First-principles data

PET-MAD-S 1.6 (machine-learned potential) run on anatase TiO2, +2% biaxial strain in the (001) plane finished: V/N = 11.5 Å3/atom; vs measured: unstrained TiO2 (I41/amd): volume 11.37 Å³/atom (298 K, diffraction)